Calculated properties

formula; space group; system; experiment; theory; remark; result
CrRuPt4; Pmmm; -; -; DFT-PBEsol; -; bulk modulus 278 GPa
FeF3 (iron trifluoride); Cmcm; -; FeF3 (R-3c): volume = 12.98 Å³/atom (diffraction); r2SCAN+U; -; volume 13.3 Å³/atom
NiAs-type CrTe; P63/mmc; -; -; DFT (r2SCAN); -; formation energy -0.37 eV/atom
LaHfFe2; P2_1/m; -; -; DFT (r2SCAN); the magnetic order is undecided; magnetic moment 0.00 μB/atom
Cu2Zn2O3; R-3m; -; -; DFT (r2SCAN); -; magnetic moment 0.00 μB/atom
Mo7N24; Im-3m; -; -; DFT (r2SCAN); -; bulk modulus 86 GPa
Mn2Fe5; P-1; -; -; DFT (r2SCAN); -; volume 12.4 Å³/atom
NbFe4Al7; P4/mmm; -; -; DFT (r2SCAN); -; "density 5.12 g/cm³; energy above competing phases 46 meV/atom; cohesive energy 4.46 eV/atom; states at Fermi level 0.24 per eV per atom"
CsMnP; P4/nmm; -; -; hybrid DFT (HSE06); -; theoretical least direct gap 1.55 eV
Tm2GeTe4; Pnma; -; -; r2SCAN+rVV10; -; volume 31.9 Å³/atom
MgBeS2; P3m1; -; -; r2SCANh; -; theoretical band gap 3.98 eV
MgCo3Zn2; P3m1; -; -; DFT (r2SCAN); -; volume 13.3 Å³/atom
CsNi4As7 (10-11); R-3; nonmagnetic calculation; -; DFT (r2SCAN); may be polar; surface energy 0.07 J/m2
Ra4Bi2O9 (10-2); P-1; -; -; DFT (r2SCAN); may be polar; surface energy 0.80 J/m2
BaBiS2F; Pmn2_1; -; -; r2SCAN+rVV10; -; "density 5.71 g/cm³; energy above competing phases 16 meV/atom; cohesive energy 4.37 eV/atom"
MgSiTeO5; C2/c; -; -; r2SCAN+rVV10; -; magnetic moment 0.00 μB/atom
CuMg2AlTe4; I-42m; -; -; r2SCAN+rVV10; -; volume 30.1 Å³/atom
CsSb; P212121; -; -; diffusion Monte Carlo on cohesion (with LDA's fixed nodes); -; cohesive energy by diffusion Monte Carlo 2.27 eV per atom
Fe3O4 (ferrosoferric oxide); C2/m; -; -; r2SCAN+U; -; theoretical least direct gap 1.04 eV
MgTi2Te4; Fd-3m; j: 0.0, double counting: fixed, bands: pbesol, kelvin: 600; -; PBEsol+DMFT at 600 K with J = 0 eV and a fixed double counting; -; magnetic ions' share of the states at the poorer edge of the gap by DMFT, taken as 0 if there is no gap or a wide band sets it 0.00 %
BiICl2; Cmcm; -; -; r2SCAN+rVV10; -; volume 29.2 Å³/atom
InAlSnO4; C2/m; -; -; DFT (r2SCAN); -; "density 5.48 g/cm³; energy above competing phases 60 meV/atom; cohesive energy 5.13 eV/atom"
AgMo2AsS3 (102); Pm; -; -; r2SCAN+rVV10; -; surface energy 0.87 J/m2
λ-tantalum(V) oxide; Pbam; -; "Ta2O5 (phase not stated): cohesive energy = 7.16 eV per atom (atomization enthalpy at 298 K, from measured heats, thermochemical cycle); Ta2O5 (β (orthorhombic)): density = 8.18 g/cm³ (296 K)"; r2SCAN+rVV10; -; "density 8.58 g/cm³; cohesive energy 7.52 eV/atom"